WC gives MgAuB₄ (space group P6/mmm, no. 191) (2/2 SL) a calculated electronic band gap of 0.00 eV. r²SCAN predicts that NbNiPd (space group Pmmm, no. 47) (1/1 SL) has a calculated electronic band gap of 0.00 eV. PBEsol+DMFT gives MnRuP₄ (space group P2/m, no. 10) a calculated electronic band gap of 0.00 eV. HSE06 predicts that WSiO₄ (space group I4₁md, no. 109) has a calculated electronic band gap of 1.83 eV. r²SCAN predicts that Hf2WAl2Ga (space group C2/m) has a calculated electronic band gap of 0.00 eV. GAM predicts that Nb₂S (space group P4/nmm, no. 129) has a calculated electronic band gap of 0.00 eV. r²SCAN0 predicts that ordered MgAgAs₀.₅P₀.₅ (space group P4mm, no. 99) (1/1 SL) has a calculated electronic band gap of 0.90 eV. GGA-PBEsol predicts that wurtzite GaAs (space group P63mc) has a calculated electronic band gap of 0.43 eV. In experiments on GaAs (phase not stated), the band gap is 1.42 eV (298 K, direct, intrinsic). PBEsol+DMFT gives CoPtNi (space group P-6m2, no. 187) a calculated electronic band gap of 0.00 eV. r²SCAN predicts that MoFe₃ (space group Cmcm, no. 63) (remark: doubtful) has a calculated electronic band gap of 0.00 eV. HSE06 gives LaBrClI (space group Pm, no. 6) (1/1 SL) a calculated electronic band gap of 3.92 eV. sX-LDA predicts that CaZnOS (space group P63mc) has a calculated electronic band gap of 3.58 eV. As measured, it has a band gap of 3.7 eV (hexagonal). CAM-B3LYP gives ZnGa2Se4 (space group P-42m) a calculated electronic band gap of 4.62 eV. In experiments on ZnGa2Se4 (phase not stated), the band gap is 2.2 eV (298 K, approximate; structure uncertain). optPBE-vdW gives 1T-SnSe₂ (space group P-3m1, no. 164) a calculated electronic band gap of 0.50 eV. In experiments on SnSe2 (P-3m1), the band gap is 1.2 eV (300 K, optical absorption). HSE06 gives ordered Zr₀.₅Ti₀.₅TaV₂Ge₂ (space group Pmm2, no. 25) (1/1 SL) a calculated electronic band gap of 0.00 eV. mBEEF gives ZrGe₂ (space group Fddd, no. 70) a calculated electronic band gap of 0.00 eV. In experiments on ZrGe2 (oC12 (ZrSi2), Cmcm), the band gap is 0 eV (a metal, no gap).